Simulation summary

Experimentally, Ba2BiTaO6 (R-3) has a band gap of 3.2 eV (film, 40 nm, optical absorption). According to LDA, Ba2BiTaO6 (Fm-3m) has a calculated minimum direct band gap of 2.422 eV.
At the MS2 level, trigonal Mg₃SeTe₂ (P3m1, #156) shows a calculated minimum direct band gap of 2.540 eV.
At the HSE06+D3(BJ) level, trigonal Al₃PAs₂ (P3m1, #156) ([112̄0], [0001] shear strain component = +1.5%) shows a calculated minimum direct band gap of 2.842 eV.
At the HSE06@PBE level, trigonal Zn₃CaO₄ (P3m1, #156) shows a calculated minimum direct band gap of 2.853 eV.
At the HSE06@PBE level, CsSr2AsCl2 (P-6m2) (+2.25% shear strain between [0001] and [1-100]) shows a calculated minimum direct band gap of 1.172 eV.
According to GGA-PBEsol, rhombohedral NbTaNa₂O₆ (R3, #146) (+1% strain along the [0001] axis, no transverse cell relaxation) has a calculated minimum direct band gap of 2.592 eV.
According to HSE, HfSnS4 (P21/m) has a calculated minimum direct band gap of 1.250 eV.
According to LDA, Y2ScAlN4 (R-3m) (+0.5% biaxial strain in the (10-10) plane) (remark: doubtful: the gap is so narrow that the bands may be crossed or inverted) has a calculated minimum direct band gap of 1.109 eV.